When Na₄In₃RuO₈ (R3̄m) is calculated with r²SCAN, the electron mass (in the ab plane) is 0.63 m_e and the electron mass (along c) is 1.9 m_e. When SrTcN3 (C2/c) is calculated with r2SCAN shifted to the HSE06 gap, the theoretical onset above band gap is 0.03 eV, the onset of direct absorption at 10 per μm is 2.69 eV, the direct absorption at 589 nm is 0.00 per μm and the efficiency of an ideal solar cell 0.5 μm thick by direct absorption is 10.2 %. We ran r²SCAN on CaZn₃Ge₂ (C2/m) and found that its elastic constant (C46) is -2.3 GPa. When Hf₃RhC (Cmcm) is calculated with r²SCAN, the states at Fermi level with spin-orbit coupling is 0.89 per eV per atom and the cohesive energy with spin-orbit coupling is 7.00 eV/atom. When pentlandite-type Co₈PdS₈ is calculated with r²SCAN, the unscreened plasma energy of free electrons is 2.24 eV, the lowest plasmon is 22.77 eV, the sunlight absorbed by an opaque piece is 40 %, the daylight through a 10 nm film is 19 % and the mean interband ε2 from 800 to 2500 nm is 42. When Zn4Ta2O9 (P-1) is calculated with r²SCAN, the electron density of states mass is 4.3 m_e, the effective density of conduction states at 300 K is 2.2e+20 per cm³, the distance to the next conduction band is 0.16 eV, the hole mass is 3.1 m_e, the hole density of states mass is 3.7 m_e and the effective density of valence states at 300 K is 1.8e+20 per cm³. We ran r²SCAN on ZrTa₈Nb₂ (C2/m) and found that its states at the Fermi level is 1.40 per eV per atom. When Ba2Ag2CoO2Se2 (I4/mmm) is calculated with GW (G0W0 from r2SCAN), the theoretical band gap is 1.78 eV. As measured, Ba2Ag2CoO2Se2 (I4/mmm) has a band gap of 1.49 eV (optical). When NaAcCl₄ (I4₁/amd) is calculated with r2SCAN+rVV10, the electron mass (in the ab plane) is 0.90 m_e and the electron mass (along c) is 1.3 m_e. When HfNiSb (P6̄m2) is calculated with r²SCAN, the wavelength (dip in reflectance) is 650 nm and the reflectance (dip in reflectance) is 43 %. We ran r2SCAN shifted to the HSE06 gap on RaPb₃O₄ (P6̄2c) and found that its onset of direct absorption at 1 per μm is 2.93 eV, its theoretical onset above band gap is 0.04 eV, its onset of direct absorption at 10 per μm is 3.98 eV, its direct absorption at 589 nm is 0.00 per μm and its efficiency of an ideal solar cell 0.5 μm thick by direct absorption is 5.1 %. When Ce2PuO4Te (P4/mmm) is calculated with r2SCAN+U, the theoretical whole band gap of the insulating spin is 2.18 eV.